## LaCoO3 (Pnma)
r²SCAN+U results
max. atomic moment: 2.30 Bohr magnetons
absolute value of the spin polarization at E_F: 100 %

## C1 Ca1 N2 Si2 (Cmc2₁)
r²SCAN results
bulk modulus B_0: 199 GPa

## HgPt2Se3 (P-3m1)
r²SCAN+rVV10 results
calculated band gap: 0.00 eV

## Ga2 Mn4 Sn1 Zr1 (I4/mmm)
r²SCAN+rVV10 results
calculated band gap: 0.00 eV

## TlNb2MoF6 (R-3m)
r²SCAN+U results
remark: the magnetic order is undecided
magnetic moment per atom: 0.02 μ_B/atom

## Hf10Mo3Si (P63/mmc)
r²SCAN results
magnetic moment per atom: 0.00 μ_B/atom

## Fe1 Na1 O4 Y2 (P-3m1)
r²SCANh results
r²SCANh bandgap E_g: 1.12 eV
minimum direct gap minus fundamental gap from r2SCANh: 0.00 eV

## tungsten(III) chloride (WCl₃) (R-3c)
r²SCAN+U results
theoretical density: 5.27 g/cm^3

## Li6 Mg2 Na5 (P6/mmm)
r²SCAN results
calculated band gap: 0.00 eV

## Dy1 Li1 S2 (R-3m)
vdW-DF3-opt2 results
formation energy from the elements: -1.94 eV per atom

## Cr2 F6 K1 (Cm)
r²SCAN+U results
max. atomic moment: 3.05 Bohr magnetons
magnetization: 0.64 T
E(lowest non-FM order) − E(FM): 18 meV per magnetic atom

## CsAu (Cmcm)
PBE results
formation energy from the elements: -0.33 eV per atom

## Cu3 F4 H2 O2 (P2₁/c)
r²SCAN results
remark: the magnetic order is undecided
max. atomic moment: 0.72 Bohr magnetons
magnetization: 0.10 T
E(lowest non-FM order) − E(FM): -10 meV per magnetic atom

## Ag2 Na5 Nb4 O8 (P-3m1)
r²SCAN results
theoretical density: 5.95 g/cm^3
ΔE vs. competing phases: 30 meV atom⁻¹
E_coh: 5.19 eV per atom
density of states at the Fermi energy: 0.05 per eV per atom

## Cu2 O4 Sm1 (C2/c)
PBE results
theoretical density: 6.95 g/cm^3
ΔE vs. competing phases: -54 meV atom⁻¹
density of states at the Fermi energy: 0.11 per eV per atom

## Au1 K2 La1 Te3 (P6₃/mmc)
PBE results
formation energy from the elements: -1.15 eV per atom

## rock-salt indium(III) arsenide
PBE results
mean atomic volume: 23.7 A^3/atom
experimental value: InAs (F-43m): volume 27.79 Å³/atom (diffraction)

## Nd1 S1 Se1 (Immm)
HSE06 results
remark: 4f levels left out
calculated band gap: 1.64 eV

## HgAu2S2 (P21)
r²SCAN+rVV10 results
mean atomic volume: 22.4 A^3/atom

## B9 Cl1 O13 (P2₁)
r²SCAN+rVV10 results
bulk modulus B_0: 53 GPa

## TiBeSi (P-6m2)
r²SCAN results
formation energy from the elements: -0.55 eV per atom

## brannerite-type cadmium metavanadate (C2/m)
r²SCAN results
mean atomic volume: 11.9 A^3/atom
experimental value: volume 12.01 Å³/atom (diffraction)

## Ge1 La2 O2 P2 (P-4m2)
PBE results
theoretical density: 5.24 g/cm^3
E_coh: 5.54 eV per atom

## B1 Si1 U1 (P6₃/mmc)
r²SCAN results
mean atomic volume: 15.3 A^3/atom